PBEsol gives the (010) surface of HfAu5 (space group Cmmm) (6.0 Å film) a work function Φ of 5.08 eV.
PET-OMat-S+D3(BJ) (machine-learned potential) predicts that a sheet of ZrF4 (space group Ccce) (1 layer) has a cleavage energy of 0.25 J m⁻².
SOGGA11 gives AlWO4 (space group P-3m1) a volume per atom of 17.4 Å^3/atom. In experiments on AlWO4 (C2/m), the volume is 9.78 Å³/atom (diffraction).
HSEsol gives Pt4Cu5Al (space group P-1) a DOS near EF (about ±0.2 eV) of 0.235 states/eV per atom.
PBEsol predicts that the cubic GaV4Se8 (001) surface (5.0 Å thin film) (remark: doubtful) has a magnetic moment per atom of 0.23 μB/atom.
PET-OMat-S (machine-learned potential) predicts that the neutral sulfur self-interstitial in Pb5Mg2S7 (space group C2/m) (42-atom cell, chemical potentials of the pure elements) has an energy of formation of 1.54 eV.
HSE06 predicts that Al3CoTi4 (space group Cm) has a volume per atom of 15.3 Å^3/atom.
r²SCAN+D3(BJ) predicts that a neutral interstitial hydrogen atom in Cu2RhMg (space group P4/mmm) (32-atom cell, chemical potentials of the pure elements) has an energy of formation of -0.38 eV.
PBEsol gives the orthorhombic ruthenium diboride (100) surface (18.5 Å thin film) a work function Φ of 5.11 eV.
r2SCAN gives the neutral magnesium self-interstitial in NiY2Mg (space group P4/mmm) (32-atom simulation cell) a largest atomic shift in the host crystal of 3.233 angstrom.
PBEsol gives HfTi3Pd2 (space group P4mm) a lowest zone-center optical phonon frequency (negative if imaginary) of 90.25 cm^-1.
rVV10 predicts that VSe5 (space group Cmcm) has a volume per atom of 24.7 Å^3/atom.
r2SCAN gives the ordered TaW4.5Mo0.5 (10-10) surface (space group P-3m1) (7.8 Å thin film) a work function Φ of 4.26 eV.
ωB97X predicts that strontium at the calcium position in cotunnite-type calcium difluoride (sublattice concentration 1/8) has a theoretical largest spacing between adjacent energy levels near the Fermi level of 14.78 eV and a theoretical occupied-unoccupied gap of 14.78 eV. As measured, undoped CaF2 (Fm-3m) has a band gap of 12.5 eV.
LDA gives molybdenum at the vanadium position in VInCd2As4 (space group I-4) (sublattice concentration 1/4) a DOS near EF (about ±0.4 eV) of 0.290 states/eV per atom.
PBEsol predicts that a (101) film of Ag2In (about 8 Å thick ({610} on the underlying cubic axes)) has a work function Φ of 4.33 eV.
optB86b-vdW predicts that the (100) surface of GaAl2As3 (space group Pmn21) (6.0 Å film) has an IP of 5.40 eV.
LDA predicts that Zn2IrMg (space group I4/mmm) has a DOS near EF (about ±0.2 eV) of 0.349 states/eV per atom and an average band velocity magnitude at EF of 7.101 10⁵ m/s.
r²SCAN+rVV10 gives aluminum at the zinc position in ZnMnCs2F6 (space group Fm-3m) (sublattice concentration 1/4) (remark: doubtful: the moment doesn't fit the electron count, so bands are partly filled on this k-mesh) a total spin moment per cell of 20.41 Bohr magnetons and a largest on-site spin moment of 4.473 Bohr magnetons.
r2SCAN gives the CrB-type molybdenum monoboride (100) surface (9.4 Å thin film) a work function Φ of 4.37 eV.
HSE06 gives the V2Ti2CN3 (11-20) surface (space group R-3m) (5.9 Å thin film) a DOS near EF (about ±0.2 eV) of 0.302 states/eV per atom.
SG4 predicts that Ag substituting for Nb in rock-salt NbC (space group Fm-3m) (1 in 16) has a DOS near EF (about ±0.4 eV) of 0.413 states/eV per atom.
PBEsol+DMFT gives Al2Ti3 (space group R-3m) a largest long-lived d-shell local moment in the paramagnetic state of 0.341 Bohr magnetons and a largest equal-time local magnetic moment of any d shell of 1.681 Bohr magnetons.
MS-PBEl predicts that Hf3TaSiGe (space group Aem2) has a formation energy of -0.64 eV atom⁻¹.
r2SCAN predicts that Nb3Ta2TiGe3 (space group R3) has a volume per atom of 18.1 Å^3/atom.
r²SCAN+SOC gives K substituting for La (site 3 of 3) in BaLa5Sb6 (space group C2/m) (1 in 15) (remark: doubtful: it includes the strain energy of another functional's geometry) a substitution energy of 3.66 eV.
r²SCAN+D3(BJ) predicts that AgTa2F12 (space group P-1) has a volume per atom of 14.3 Å^3/atom. Experimentally, it has a volume of 14.84 Å³/atom (diffraction).
r2SCAN gives the IrFe2 (110) surface (space group C2/m) (7.9 Å thin film) a surface energy σ of 2.79 J m⁻².
AM05 gives arsenic at the oxygen position (site 1 of 4) in Sn2Sr3O7 (space group Cmcm) (sublattice concentration 1/28) a total spin moment per cell of 1.002 Bohr magnetons and a largest on-site spin moment of 0.345 Bohr magnetons.
PET-OMat-S (machine-learned potential) predicts that Nb3C2 (space group R-3c) has a C44 of 135.9 GPa, a Poisson's ratio (Hill) of 0.278, a longitudinal wave speed cL in a polycrystal of 7.351 km s⁻¹, a transverse acoustic velocity vT in polycrystalline form of 4.077 km s⁻¹ and a Debye temperature ΘD from the average sound velocity of 572.1 K.
PBEsol gives a neutral rhodium antisite on the yttrium site in NiRhScY (space group F-43m) (32-atom cell, chemical potentials of the pure elements) an energy of formation of 1.27 eV.
PBEsol predicts that the Pt2MnTa (100) surface (space group I4/mmm) (7.7 Å thin film) has a surface energy σ of 2.71 J m⁻².